{"compound": "K2CaCd2Te4", "space_group": "C2/m", "method": "DFT-HSE06", "ρ_calc [g/cm3]": 4.428, "average nearest-neighbor distance ⟨dNN⟩ [angstrom]": 3.039, "lattice parameter along the a axis [angstrom]": 17.26, "b lattice parameter [angstrom]": 4.570, "unit cell dimension c [angstrom]": 8.608, "interaxial angle β in the conventional cell [°]": 109.5}
{"compound": "C8H2Cl4O4", "space_group": "C2/m", "system": "at 4.5 GPa", "method": "HSE06+D3", "remark": "doubtful", "hole effective mass (harmonic mean over directions) [mₑ]": 2.808}
{"compound": "Sc2AuAl3", "space_group": "P3m1", "system": "on the lattice of Sc2AuGa3", "method": "DFT-PBEsol", "average nearest-neighbor distance ⟨dNN⟩ [angstrom]": 2.640, "average first-shell bond length around the Al site [angstrom]": 2.815}
{"compound": "Ca3TiAl2O9", "space_group": "P-3m1", "method": "optB88-vdW", "density of states within about 0.4 eV of the Fermi energy [states/eV per atom]": 0.464}
{"compound": "TaNb2S3Se3", "space_group": "P3m1", "method": "PBEsol+DMFT", "maximum long-time d-shell magnetic moment in the paramagnetic phase [μB]": 0.180, "highest instantaneous on-site magnetic moment of the d electrons [μB]": 1.694, "effective mass enhancement": 1.094}
{"compound": "MgMnRh2", "space_group": "Fm-3m", "method": "LAK", "remark": "not the ground state", "net magnetic moment μ [μB per atom]": 1.12}
{"compound": "BaCu2GeS4", "space_group": "I-42m", "method": "DFT-HSE06", "calculated Eg [eV]": 2.07, "expt.": "BaCu2GeS4 (P3121): band gap 2.47 eV (powder)"}
{"compound": "Cd5ZnS3Se3", "space_group": "P3m1", "system": "-2.25% biaxial strain in the (10-10) plane", "method": "DFT-PBEsol", "hole effective mass (harmonic mean over directions) [mₑ]": 0.233, "energy difference ΔE with respect to the unstrained lattice [meV/atom]": 6.819, "mean in-plane stress σ∥ (positive = tensile) [GPa]": -1.769}